pyrite-type PbO2, (001) biaxial strain, ε = -0.5% by WC → strain energy per atom 0.405 meV per atom, ⟨σ∥⟩ (tension positive) -0.982 GPa
Y2ZrN3 [P-3m1, #164] by LAK (remark: doubtful: it includes the strain energy of another functional's geometry) → enthalpy of formation -1.89 eV per atom
SrMnO3 [R-3c, #167], AFM, alternating (0001) planes by r2SCAN+SOC (remark: doubtful: it includes the strain energy of another functional's geometry) → energy relative to the FM-initialized state -87.38 meV per Mn atom
HgZnO2 [R-3m, #166], (10-10) biaxial strain, ε = -2.4% by WC (remark: doubtful: a label or description may not fit the structure that was computed) → computed VBM–CBM gap 0.92 eV
Mn2Al3Ga3 [P2/m, #10] by HSE06 hybrid DFT → computed VBM–CBM gap 0.00 eV
GeCl3 [R-3, #148], external pressure of 4 GPa by G0W0+BSE → binding energy of the first direct exciton 1.172 eV, lowest bright exciton energy 5.677 eV, photon energy at which the absorption coefficient reaches 10 μm⁻¹ 5.510 eV, optical reflectivity at a wavelength of 589 nm 9.175 %, RI at 589 nm 1.869
SnGeSi8 [Imm2] by HSE06 hybrid DFT → computed Eg^dir 0.819 eV
CSe2 [Pbcn, #60], external pressure of 6 GPa by rVV10 (remark: doubtful) → mh* (harmonic average over directions) 0.349 m0
PdNb2Te6 [C2/m], -4.5% uniaxial strain along [010] by HSE06 hybrid DFT → computed VBM–CBM gap 0.00 eV
ZrTaGaC [P3m1, #156] by HSE06 hybrid DFT → computed VBM–CBM gap 0.00 eV
TlTeS [P21/c, #14] by PET-OMAD-S (machine-learned potential) → polycrystalline shear modulus in the Voigt-Reuss-Hill approximation 13.68 GPa, Young's modulus E in the Hill approximation 35.73 GPa, Hill-averaged Poisson ratio 0.306, polycrystalline P-wave velocity 2.596 km s⁻¹, polycrystalline shear wave velocity 1.372 km s⁻¹, Debye temperature from elastic constants 150.9 K
Zn3SeTe2 [C222, #21], (001) biaxial strain, ε = -1.5% by GLLB-SC → mh* (harmonic average over directions) 0.326 m0
Nb5W4Co [P4/mmm, #123] by MS2 → average DOS within approximately ±0.2 eV of the Fermi level 0.693 states/eV per atom
Ag4Au5Zn [P2/m, #10], +1% strain applied along the [100] axis by r2SCAN meta-GGA → average DOS within approximately ±0.2 eV of the Fermi level 0.262 states/eV per atom
Ca4N2HBr [R-3m, #166] by SevenNet-l3i5 (machine-learned potential) (remark: without LO-TO splitting) → highest optical phonon frequency at Γ 858 cm⁻¹
AgHgPS4 [I-4, #82], constrained to the NaHgPS4 lattice by HSE06 hybrid DFT → average nearest-neighbor distance ⟨dNN⟩ 2.218 Å, average of the 4 shortest interatomic distances from the Ag site 2.643 Å
MgCd3Zn2Se6 [P3m1, #156] by r2SCAN meta-GGA → elastic tensor component C33 99.66 GPa, elastic tensor component C44 15.02 GPa, Hill-averaged Poisson ratio 0.350, polycrystalline P-wave velocity 3.931 km s⁻¹, polycrystalline shear wave velocity 1.886 km s⁻¹, Debye temperature from elastic constants 212.4 K
V3NbAl2N2 [P3m1, #156], biaxially strained by +3% in the (11-20) plane, cell otherwise fixed by r2SCAN meta-GGA → average nearest-neighbor distance ⟨dNN⟩ 2.241 Å, smallest first-neighbour distance of vanadium 2.015 Å, longest V–neighbour distance in the first coordination sphere 2.044 Å
YBr3 [R-3, #148] by HSE06+D3 → computed Eg^dir 5.409 eV, polycrystalline shear modulus in the Voigt-Reuss-Hill approximation 4.49 GPa, Young's modulus E in the Hill approximation 11.60 GPa, elastic tensor component C11 26.09 GPa, elastic tensor component C12 12.40 GPa, elastic tensor component C13 1.96 GPa
CoNi5 [P4/mmm, #123], (001) biaxial strain, ε = +1.5% by HSE06 hybrid DFT → net magnetization 1.01 μ_B/atom
IrCo5Ni [Cmmm, #65], (100) biaxial strain, ε = +3% by r2SCAN meta-GGA (remark: doubtful) → strain energy per atom 14.60 meV per atom, ⟨σ∥⟩ (tension positive) 6.152 GPa
IrCo6Ni5 [Cmmm, #65], +1.5% strain applied along the [001] axis by GGA-PBEsol → atomic volume 10.8 Å^3/atom
PtSi [Pmmn, #59] by r2SCAN meta-GGA → enthalpy of formation -0.54 eV per atom; vs experimental value: PtSi (Pnma): formation enthalpy = -120 kJ/mol (298.15 K)
Cd3Pb3Se2Te4 [Cm, #8] by r2SCAN0 → computed VBM–CBM gap 2.36 eV